First-principles data

compound; symmetry; case; method; remark; atomic volume [Å³ per atom]; experiment
AuAlSnSe4; C2; C2 order; GGA-PBEsol; -; 26; -
orthorhombic ordered Hg0.5Zn0.5Se0.5Te0.5; Pmm2; -; SevenNet-l3i5 (machine-learned potential); -; 30; -
orthorhombic ordered In0.375Ga0.625Sb0.625As0.375; Pmm2; ε_biax = +0.5% in the (100) plane; GGA-PBEsol; -; 29; -
Ta3W5; R32; -; GGA-PBEsol; -; 17; -
tetragonal BeTl2GeTe4; I-42m; ordering with I-42m symmetry, 100% of pairs unlike; PET-MAD-S 1.6 (machine-learned potential); -; 31; -
Hf3Te2; I4/mmm; -1.2% biaxial strain in the (001) plane; rVV10; -; 25; -
monoclinic TmFeGe2O7; C2/m; -; PBE+U; -; 13; TmFeGe2O7 (P21/m): volume 12.20 Å³/atom (diffraction)
tetragonal Ti2MnPt2CuIn2; P-4m2; -; HSEsol; doubtful: the cell isn't fully relaxed; 16; -
orthorhombic Au3PSe4; Pmn2_1; -; GGA-PBEsol; -; 23; -
rhombohedral InGaTe3; R3m; -; rev-vdW-DF2; -; 29; -
hexagonal Mg4IrPtAl2; P-6m2; ε_biax = -1% in the (0001) plane; HSE; -; 17; -
tetragonal Co2PtCu; P4mm; -; EAM (force field); -; 12; -
tetragonal ordered Sn0.8Ge0.2Te; I4; ε_biax = +1% in the (001) plane; GGA-PBEsol; -; 31; -
trigonal ordered SnW0.5Mo0.5S4; P3m1; uniaxial strain ε = -1.5% along [1-100]; MACE-MPA-0+D3(BJ) (machine-learned potential); -; 19; -
trigonal Cu2Ga2Sn; P-3m1; -; GGA-PBEsol; -; 17; -
orthorhombic Sr2Si3; Cmcm; ε_biax = +2.4% in the (001) plane; GGA-PBEsol; -; 25; -
trigonal Hf2ZrSn2Se10; P-3m1; ε_biax = -1% in the (0001) plane; rev-vdW-DF2; -; 25; -
trigonal Fe9Al2Pt; P-3m1; -; r²SCAN; -; 13; -
cubic Pb2AlNbO6; Fm-3m; uniaxial strain ε = -1.2% along [110]; HSE; -; 12; -
Rb2HgSnSe4; I-42m; -; SevenNet-l3i5 (machine-learned potential); -; 33; -
monoclinic Na6Si2O7; P2/c; ε_biax = -1% in the (001) plane; r²SCAN; -; 13; -
orthorhombic Nb6Cr5Ni; Immm; -; HSE; -; 14; -
tetragonal Fe3Ni2; P4/mmm; uniaxial strain ε = +0.8% along [100]; MACE-MPA-0 (machine-learned potential); -; 12; -
Sc6In2CN; P4/mmm; -; SevenNet-0 (machine-learned potential); -; 18; -